DFT results

With rVV10, we obtain for TiIrGe (P-6m2) (uniaxial strain ∥ [0001]: +1.5%) an electronic density of states near the Fermi level (within about 0.2 eV) of 0.732 states/eV per atom and an average Fermi velocity of 3.846 10⁵ m/s.

Calculations on LaPdAs (I41md) with DFT-HSE06 yield a theoretical bandgap energy of 0.00 eV.

With BEEF-vdW, we obtain for Ag2ZnSnSe3S (Cm) a formation energy from the elements of -0.37 eV/atom.

Calculations on CsLiMgO2 (C2/m) with DFT-r2SCAN yield a unit cell dimension a of 10.94 Å, a lattice constant b of 3.478 Å, a c of 8.840 Å, a mass density of 4.255 g/cm³, an average nearest-neighbor distance of 2.190 Å and an angle β between the conventional lattice vectors a and c of 114.5 degrees.

With SevenNet-0 (machine-learned potential), we obtain for Zn3CoN (P4/mmm) (uniaxial strain ∥ [001]: +2%) a wavenumber of the lowest-lying optical phonon at the Brillouin zone centre (negative if imaginary) of -43.56 cm^-1.

With DFT-PBEsol, we obtain for BaO (P63/mmc) (started as wurtzite) (remark: without LO-TO splitting) a top zone-centre optical mode of 253 cm^-1. When BaO (Fm-3m) is measured, the highest zone-centre phonon is 146 cm⁻¹ (infrared TO mode).

With PET-MAD-S 1.6 (machine-learned potential), we obtain for Li4HF3 (Pm-3m) an incompressibility of 64 GPa.

With WC, we obtain for Ti2TaIn (P4/mmm) an electronic density of states near the Fermi level (within about 0.2 eV) of 0.973 states/eV per atom and an average Fermi velocity of 3.312 10⁵ m/s.